Compound  Symmetry  System  experimental value  Functional  Remark  Average volume per atom [Å³/atom]
Co5 Ge2 Si3  P4/mmm  at 6 GPa  -  PBEsol  -  11
niobium stannide  Pm-3m  -  Nb3Sn (Pm-3n): volume = 18.42 Å³/atom (diffraction)  revPBE  -  19
alpha-iron sesquioxide  R-3c  -  volume = 10.06 Å³/atom (diffraction)  PBEsol  doubtful: the run may have ended in a false, metastable or unconverged electronic or spin state  9
NaCuO  P4/mmm  -  NaCuO (I4/m): volume = 15.31 Å³/atom (diffraction)  PBE+U  -  15
SnSi3C2Ge2  P3m1  +1% biaxial strain in the (0001) plane  -  LDA  -  17
O8 Si1 Sn3  R-3  +1% uniaxial strain along [11-20]  -  vdW-DF-cx  -  11
CaPbTi2O6  Pmm2  -  -  PBEsol  -  13
elemental selenium  P3121  -3% biaxial strain in the (0001) plane  unstrained Se (P3121): volume = 27.26 Å³/atom (diffraction)  PBEsol+D3(BJ)  -  21
As2 Eu1 In2  P63/mmc  +1% uniaxial strain along [1-100]  unstrained As2 Eu1 In2 (P63/mmc): volume = 27.42 Å³/atom (90 K, diffraction)  MACE-MPA-0 (machine-learned potential)  -  29
As1 In1 P1 Sb1  Pmm2  -  -  r²SCAN  doubtful: it relaxed to a cell whose proportions differ from the given one's by over 8%  24
Co1 Ni1 Si4  P4/mmm  -3.6% biaxial strain in the (001) plane  -  GFN1-xTB (tight binding)  -  14
Cd1 Co2 Mg1 O4  Pm  -  -  PET-OMat-S (machine-learned potential)  not the ground state  13